First-principles data

[r2SCAN] BeZnSi2As4 in I-4: mean on site force constant (Be) = 116 N/m, mean on site force constant (Zn) = 123 N/m, mean on site force constant (Si) = 217 N/m, mean on site force constant (As) = 190 N/m
[r2SCAN] Er2Be2GeO7 in P-421m: volume = 10.6 Å³/atom; vs measured: volume 10.86 Å³/atom (diffraction)